DFT results

With r2SCAN+rVV10, we obtain for Cu2Al2TeSe3 [C2] a mean atomic volume of 22.7 A^3/atom. With DFT (r2SCAN), we obtain for Hf1 Mg2 O4 [C2/m] a mean atomic volume of 12.8 A^3/atom. With r2SCAN+rVV10, we obtain for K2 S7 Sb4 [C2/c] a mean atomic volume of 26.9 A^3/atom. Experimentally, it has a volume of 27.20 Å³/atom (diffraction). With hybrid DFT (HSE06), we obtain for Ge2 Si1 Sn1 [I4̄2d] a mean atomic volume of 24.7 A^3/atom. Calculations on Ag2 Ba1 O2 [I4₁/amd] with DFT (r2SCAN) yield a mean atomic volume of 18.6 A^3/atom. Calculations on Sr2Ge3 [Cmcm] with DFT (r2SCAN) yield a mean atomic volume of 27.2 A^3/atom. Calculations on Cs3 S3 Tm1 [C2/m] with r2SCAN+rVV10 yield a mean atomic volume of 39.0 A^3/atom. Calculations on Al4 Dy3 [P4̄m2] with DFT (r2SCAN) yield a mean atomic volume of 24.0 A^3/atom. Calculations on Ba2Ag2Sn [Immm] with DFT (r2SCAN) yield a mean atomic volume of 31.1 A^3/atom. Calculations on Heusler ScAu₂In with DFT (r2SCAN) yield a mean atomic volume of 19.1 A^3/atom. When ScAu2In (Fm-3m) is measured, the volume is 18.73 Å³/atom (diffraction). Calculations on Al1 C1 O1 Y1 [R3̄m] with rev-vdW-DF2 yield a mean atomic volume of 13.3 A^3/atom. With DFT (r2SCAN), we obtain for Br2 Yb1 [Pnnm] a mean atomic volume of 32.8 A^3/atom. Experimentally, it has a volume of 33.46 Å³/atom (diffraction). Calculations on Al1 In2 P3 [Cc] with DFT (r2SCAN) yield a mean atomic volume of 23.8 A^3/atom. With DFT (r2SCAN), we obtain for Cu1 Se3 Th1 Tl1 [Cmcm] a mean atomic volume of 27.8 A^3/atom. Experimentally, it has a volume of 26.79 Å³/atom (100 K, diffraction). Calculations on Ni2 Sc1 Si2 [I4/mmm] with DFT (r2SCAN) yield a mean atomic volume of 13.7 A^3/atom. With r2SCAN+rVV10, we obtain for Ba4Bi2O [I4mm] a mean atomic volume of 37.1 A^3/atom. With DFT (r2SCAN), we obtain for Hf4N3 [R3m] a mean atomic volume of 13.2 A^3/atom. Calculations on Se2 Sr1 Zn1 [Pmn2₁] with r2SCAN+rVV10 yield a mean atomic volume of 26.4 A^3/atom. With DFT (r2SCAN), we obtain for MgCu2-type CaAl₂ a mean atomic volume of 21.2 A^3/atom. Measurements on it find a volume of 21.49 Å³/atom (diffraction). Calculations on Ca1 O6 Pb1 Ti2 [Pmc2₁] with DFT (PBEsol) yield a mean atomic volume of 11.7 A^3/atom. With r2SCAN+U, we obtain for Li3Cu2W4O16 [P1] a mean atomic volume of 11.0 A^3/atom. With DFT (r2SCAN), we obtain for Au3 Pd2 Sr3 [P6̄2m] a mean atomic volume of 24.5 A^3/atom. Calculations on Cu1 Ga1 S4 Zn2 [I4̄] with DFT (r2SCAN) yield a mean atomic volume of 19.1 A^3/atom. Experiment gives Cu1 Ga1 S4 Zn2 (I-42m) a volume of 19.03 Å³/atom (299 K, diffraction). With DFT (r2SCAN), we obtain for Ru1 Tm1 [Pm3̄m] a mean atomic volume of 18.4 A^3/atom. With DFT (r2SCAN), we obtain for La1 Mn1 N1 P1 [P4/nmm] a mean atomic volume of 15.0 A^3/atom. Calculations on O1 Th1 [Fm3̄m] with DFT (r2SCAN) yield a mean atomic volume of 16.4 A^3/atom. Calculations on Rh6Zn5Ga [C2/m] with DFT (r2SCAN) yield a mean atomic volume of 13.3 A^3/atom. Calculations on Fe2 La1 O7 Sr2 [I4/mmm] with DFT (r2SCAN) yield a mean atomic volume of 12.6 A^3/atom. With DFT (r2SCAN), we obtain for Ca1 Ir8 La3 [R3m] a mean atomic volume of 18.8 A^3/atom. With DFT (r2SCAN), we obtain for Au4 In1 Sc1 [F4̄3m] a mean atomic volume of 19.5 A^3/atom. Calculations on Ag1 La2 Zn3 [Fmmm] with DFT (r2SCAN) yield a mean atomic volume of 23.1 A^3/atom. With DFT (r2SCAN), we obtain for Mg3 Se4 Zn1 [I4̄2m] a mean atomic volume of 25.3 A^3/atom.